Computed values

HfZr2NiAu2Al3 [Amm2]
functional: r2SCAN meta-GGA
formation energy: -0.70 eV atom⁻¹

CuMg2Ge [P2_1/m]
functional: r2SCAN meta-GGA
Cu–Ge nearest-neighbor distance: 2.50 Å
Mg–Cu nearest-neighbor distance: 2.71 Å

TiCu5Zn2 [I4/mmm]
functional: r2SCAN meta-GGA
lightness (L*): 78
CIELAB a* (+ red, − green): 1
colour coordinate b*: -5
CIELAB chroma C*: 5

AlCe3 [Pm-3m]
functional: r2SCAN meta-GGA
formation energy: -0.23 eV atom⁻¹
experimental value: AlCe3 (P63/mmc): formation enthalpy = -110 kJ/mol (give or take 0.02, at 300 K, by direct isoperibol calorimetry)

InIrTi2 [P4/mmm]
functional: r2SCAN meta-GGA
abs(C_Q) for In: 202 MHz
highest ν_NQR(In): 33.6 MHz

Ag4Mg3Y2 [P-3m1]
functional: r2SCAN meta-GGA
plasma energy ħω_p: 4.56 eV
root mean square (RMS) electron velocity on the Fermi surface: 5.26 ×10⁵ m/s
resistivity–mean free path product (ρλ): 13.7 ×10⁻¹⁶ Ω m²
ħω_p,min: 4.48 eV
highest plasma frequency ω_p in any direction: 4.60 eV
ρ × λ (best axis): 13.6 ×10⁻¹⁶ Ω m²

KLYF [P2_1/c]
functional: r2SCAN meta-GGA
density of states effective mass for electrons: 0.67 m₀
effective density of states at the conduction band edge at 300 K: 1.4e+19 cm^-3
splitting between the lowest and second-lowest conduction bands: 0.02 eV
effective mass of holes: 6.0 m₀
hole DOS mass m_dh: 19 m₀
effective density of states at the valence band edge at 300 K: 2.1e+21 cm^-3

SnGaBr5 [Cc]
functional: r²SCAN+rVV10
formation energy: -0.83 eV atom⁻¹

Pt2AgF11 [I4/mcm]
functional: r2SCAN meta-GGA
μ_0M: 0.11 T
spin polarization at the Fermi level: -100 %

C2O5F2 [P4_12_12]
functional: r²SCAN+rVV10 shifted to the HSE06 gap
index of refraction at 589 nm for light polarized perpendicular to the c-axis: 1.52
refractive index along the c axis at 589 nm: 1.53

Y3As2S [Immm]
functional: r2SCAN meta-GGA
bulk elastic modulus: 86 GPa

Li3Sr2C6O6N6F [P63/m]
functional: r2SCAN meta-GGA
elastic constant C11: 165 GPa
elastic constant C12: 53.6 GPa
elastic constant C13: 24.8 GPa
elastic constant C33: 116 GPa
elastic constant C44: 13.5 GPa